Calculated properties

r2SCAN gives MoGeSi (I4mm) an E_f of -0.26 eV per atom.
EAM (force field) gives CuAg₂Co (Ama2) (+2% uniaxial strain along [010]) an average volume per atom of 14.7 Å3/atom.
r2SCAN gives La2Cr2SiO9 (C2/m) a maximum atom-resolved spin moment of 2.340 μB.
rev-vdW-DF2 predicts that GaInSbCl (P3m1) has an average volume per atom of 30.0 Å3/atom.
LDA gives ordered Mg₀.₅Cd₀.₅Te (P3m1) (+1.5% shear strain between [1-100] and [0001]) a CBM effective mass of 0.10 m_e.
PBE predicts that Zn₂Hg₃MgS₆ (P3m1) (-1.5% uniaxial strain along [0001]) has an average volume per atom of 23.8 Å3/atom.
Experiment gives WSSe (P3m1) an optical gap of 1.89 eV (film, 1 layer, 4 K, reflectance contrast and photoluminescence). GW (G0W0 from PBE) gives 2H-WSSe a calculated band-gap energy of 1.21 eV.
In experiments on InSe (R3m), the smallest direct gap is 1.35 eV (rhombohedral). HSE06@PBE gives InSe (R3m) a calculated smallest valence-to-conduction band gap at the same k-point of 0.889 eV.
AM05 gives SnPb₂Te₄ (Ama2) a CBM effective mass of 0.43 m_e.
PET-OMAD-S (machine-learned potential) gives ordered Na₀.₅Li₀.₅ScSe₂ (P4/mmm) a lowest zone-centre optic mode frequency (negative when imaginary) of 52.87 cm⁻¹.
PBEsol gives AgNaCl₂ (P3m1) a directionally averaged hole effective mass (harmonic mean) of 1.309 m_e.
SevenNet-0 (machine-learned potential) gives AlAuSe₂ (P6₃/mmc) a B_0 of 58 GPa.
PBEsol predicts that Pt₇Ir (Cmmm) (-1.5% biaxial strain in the (001) plane, other dimensions held) has an average nearest-neighbor distance ⟨d_NN⟩ of 2.702 Å, a d_min(Pt–first shell) of 2.695 Å and a d_max from Pt to its first coordination shell of 2.760 Å.
PBEsol gives cubic CdCsCl₃ (Pm-3m) (+1.5% biaxial strain in the (001) plane) an elastic strain energy of 2.560 meV per atom and a mean in-plane stress σ_∥ (positive = tensile) of 0.987 GPa.
r2SCAN+rVV10 predicts that Hf3ZrSe8 (C2/m) has a directionally averaged hole effective mass (harmonic mean) of 0.536 m_e.
Experiment gives Li2Ca (Fd-3m) a volume of 28.94 Å³/atom (diffraction). vdW-DF-cx gives Li2Ca (Fd-3m) an average volume per atom of 27.9 Å3/atom.